DFT results

1. Na₂₁Ba₅B₂₄ in P4/mmm, wavelength: 800, thickness: 10: DFT (r2SCAN) yellowness b* 36, chroma C* 40, share of sunlight that a flat surface absorbs 32 %, transmittance of daylight through a film 10 nm thick 84 %, width of the hyperbolic range of photon energy 0.00 eV, contrast of the reflectance between polarisations at 800 nm 4 points
2. WMoS₄ in P6̄m2: hybrid DFT (HSE06) calculated band gap 1.4 eV; vs experiment: WMoS4 (alloy, P63/mmc): band gap = 1.4 eV (photoluminescence at ambient conditions)